Computed values

Experiment gives YNbO4 (C2/c) at ambient pressure a volume of 12.36 Å³/atom (diffraction).
Task: estimate the PBE result for YNbO4 [Cmmm] (at p = 2.5 GPa).
Answer: volume 13.3 Å³ per atom

Task: estimate the PBEsol result for Cs6CoZnCl10 [I-42m].
Answer: volume 33.1 Å³ per atom

Q: What does optB88-vdW give for ZrSSe [P3m1]?
A: The volume is 24.3 Å³ per atom.

Q: What does PBEsol give for ordered Ta0.25Nb0.75As0.5P0.5 [Cm] ((001) biaxial strain, ε = -0.5%)?
A: The volume is 16.2 Å³ per atom.